(CH4ON2)2(As4O6) (space group P42/nmc) was studied in HSE06+D3, where its net spin moment equals 0.00 μB/atom.
Within DFT (r2SCAN), Be4SiO3N2 (space group Cmc21) is found to have a shear modulus of 170 GPa and a Young's modulus of elasticity of 409 GPa.
TiGeMoS4 (space group P3m1) was studied in r2SCAN+rVV10, where its volume equals 18.9 Å³ per atom.
Within DFT (r2SCAN), the (112) surface of LuCr2Zn4 (space group I4/mmm) is found to have a surface energy of 1.57 J m-2.
Mg2BeO3 (space group Cmc21) was studied in DFT (r2SCAN), where its ρ equals 3.32 g cm⁻³, its ΔE vs. competing phases equals 101 meV per atom and its crystal binding energy relative to isolated atoms equals 5.50 eV per atom.
Within DFT (r2SCAN), LaTa2NbN6 (space group P21/c) is found to have a volume of 13.1 Å³ per atom.
Within DFT (r2SCAN), BeCN2 (space group I-4m2) is found to have a ρ of 2.15 g cm⁻³, a ΔE vs. competing phases of 57 meV per atom and a crystal binding energy relative to isolated atoms of 5.79 eV per atom.
TiGeRuO6 (space group Cmm2) was studied in DFT (r2SCAN), where its heat of formation equals -2.09 eV per atom.
C3HBN (space group P-3m1) was studied in hybrid DFT (HSE06), where its calculated minimum vertical gap between the valence and conduction bands equals 0.06 eV.
Within hybrid DFT (HSE06), BaNdAgTe3 (space group Cmcm) (remark: 4f levels left out) is found to have a calculated bandgap of 1.31 eV.
CaIn2 (space group P63/mmc) was studied in the RPA on formation and cohesion (on r2SCAN's orbitals) (remark: from fcc In), where its compound formation energy from RPA total energies equals -0.44 eV per atom.
Within DFT (r2SCAN), Na2HfSiO5 (space group Pna21) (nonmagnetic calculation) is found to have a volume of 13.7 Å³ per atom.
ScAs3Se6 (space group Pmn21) was studied in r2SCAN+rVV10, where its net spin moment equals 0.00 μB/atom.
Within DFT (r2SCAN), GeSi2O2 (space group P1) is found to have a calculated bandgap of 1.45 eV.
Within r2SCAN+rVV10, KVH3 (space group Pm-3m) is found to have a maximum local magnetic moment of 2.00 μB, a magnetization of 0.00 T and a ferromagnetic stabilization energy relative to the lowest competing magnetic order of -118 meV per magnetic atom.
Within DFT (r2SCAN), CsLiMgH4 (space group R3m) is found to have a heat of formation of -0.34 eV per atom.
Within DFT (r2SCAN), In2HfO5 (space group P21/c) is found to have a calculated minimum vertical gap between the valence and conduction bands of 3.09 eV.
Within DFT (r2SCAN), PrTh3(2 2 1) surface (space group Pm-3m) is found to have a surface energy of 1.09 J m-2.
GeTa2Te6 (space group C2/m) (nonmagnetic calculation) was studied in r2SCAN+rVV10, where its heat of formation equals -0.31 eV per atom.
The (100) surface of GeI2 (space group Fd-3m) was studied in DFT (r2SCAN), where its surface energy equals 0.09 J m-2.
Within DFT (r2SCAN), CaMgMo2N4 (space group P-3m1) is found to have a volume of 10.4 Å³ per atom.
Within r2SCAN+rVV10, ZrO2(CO2) (space group C2) (no spin) is found to have a volume of 12.6 Å³ per atom.
Zr2Fe3Si (space group P63/mmc) was studied in DFT-PBEsol, where its shear modulus equals 100 GPa and its Young's modulus of elasticity equals 253 GPa.
CdTe2 (space group Pa-3) was studied in hybrid DFT (HSE06), where its calculated bandgap equals 1.07 eV. Measurements on CdTe2 (Pa-3) find a band gap of 1.08 eV (film, indirect gap).
Ru3AlSb4 (space group Pm) was studied in r2SCAN+rVV10, where its ρ equals 8.79 g cm⁻³, its ΔE vs. competing phases equals 308 meV per atom, its crystal binding energy relative to isolated atoms equals 4.46 eV per atom and its total density of states (TDOS) at EF equals 0.47 per eV per atom.
ScIrSbTe5 (space group C2/m) was studied in r2SCAN+rVV10, where its heat of formation equals -0.58 eV per atom.
Within DFT (r2SCAN), MoFe4Ir7 (space group R3m) is found to have a calculated bandgap of 0.00 eV.
mackinawite (ferrous sulfide) was studied in DFT (r2SCAN), where its ρ equals 3.74 g cm⁻³ and its crystal binding energy relative to isolated atoms equals 4.36 eV per atom. When FeS (P4/nmm) is measured, the density is 4.3 g/cm³ (mackinawite, natural mineral, minor Ni, calculated from X-ray cell). When FeS (NiAs type, P63/mmc) is measured, the cohesive energy is 4.14 eV per atom.
Sc3ZrGeAs3 (space group Pm-3m) (start: HSE06) was studied in G0W0 from HSE06 with spin-orbit coupling, where its class margin from G₀W₀ quasiparticle energies equals 0.14 eV.
Within r2SCAN+rVV10, BeSnBi2 (space group P-1) is found to have a ρ of 8.00 g cm⁻³, a ΔE vs. competing phases of 81 meV per atom, a crystal binding energy relative to isolated atoms of 3.03 eV per atom and a total density of states (TDOS) at EF of 0.15 per eV per atom.
CaNiAl2 (space group Cmcm) was studied in DFT (r2SCAN), where its ρ equals 3.40 g cm⁻³, its ΔE vs. competing phases equals -18 meV per atom, its crystal binding energy relative to isolated atoms equals 3.98 eV per atom and its total density of states (TDOS) at EF equals 0.45 per eV per atom.
Within DFT (r2SCAN), vanadium oxyphosphate (space group P-1) is found to have a net spin moment of 0.00 μB/atom.